DFT results

- Nb15V (Cmmm, no. 65): GFN1-xTB (tight binding) volume 18 Å³ per atom
- Ni3Se2 (Cmcm): vdW-DF3-opt2 volume 14 Å³ per atom [expt.: Ni3Se2 (R32): volume 15.21 Å³/atom (diffraction)]
- C8H18N2Se4 (C2/m, no. 12): rVV10 volume 12 Å³ per atom
- AuPd4NiSn2 (Amm2, no. 38): DFT (PBEsol) volume 16 Å³ per atom
- Mg2SiGeO6 (P1), -1.5% uniaxial strain along [001]: rigid-ion Morse (force field) (remark: doubtful: it relaxed to a cell whose proportions differ from the given one's by over 8%) volume 10 Å³ per atom
- Ga8Si3GeO4 (C2, no. 5): r2SCAN meta-GGA volume 17 Å³ per atom
- chalcopyrite CdSnP2 (I-42d, no. 122), biaxial ε∥ = +2%, (100) plane: HSE06 hybrid DFT volume 26 Å³ per atom
- MgTaAu6 (P4/mmm, no. 123), biaxial ε∥ = -1.2%, (100) plane: r2SCAN meta-GGA volume 18 Å³ per atom
- Y3RuPb3Ge2 (P-62m, no. 189): DFT (PBEsol) volume 23 Å³ per atom
- CaCu2O3 (Pmmn, no. 59): DFT (PBEsol) volume 12 Å³ per atom
- NiAs-type MgTe (P63/mmc), +1% uniaxial strain along [1-100]: HSE06 hybrid DFT volume 26 Å³ per atom [expt.: unstrained MgTe (P63mc): volume 33.00 Å³/atom (diffraction)]
- wolframite-type NiMoO4 (P2/c, no. 13), P = 10 GPa: r2SCAN meta-GGA volume 10 Å³ per atom
- AgNi8In3 (R3m), +0.5% biaxial strain in the (10-10) plane: PET-OMat-S (machine-learned potential) volume 14 Å³ per atom
- CaPt2GaPb (P4/nmm, no. 129), biaxial ε∥ = -2.4%, (001) plane: r2SCAN meta-GGA volume 21 Å³ per atom
- Cs2SnF2Br2Cl2 (Fmmm, no. 69): PET-MAD-S 1.6 (machine-learned potential) volume 31 Å³ per atom
- Sb2B2P3As (P3m1, no. 156): DFT-LDA volume 17 Å³ per atom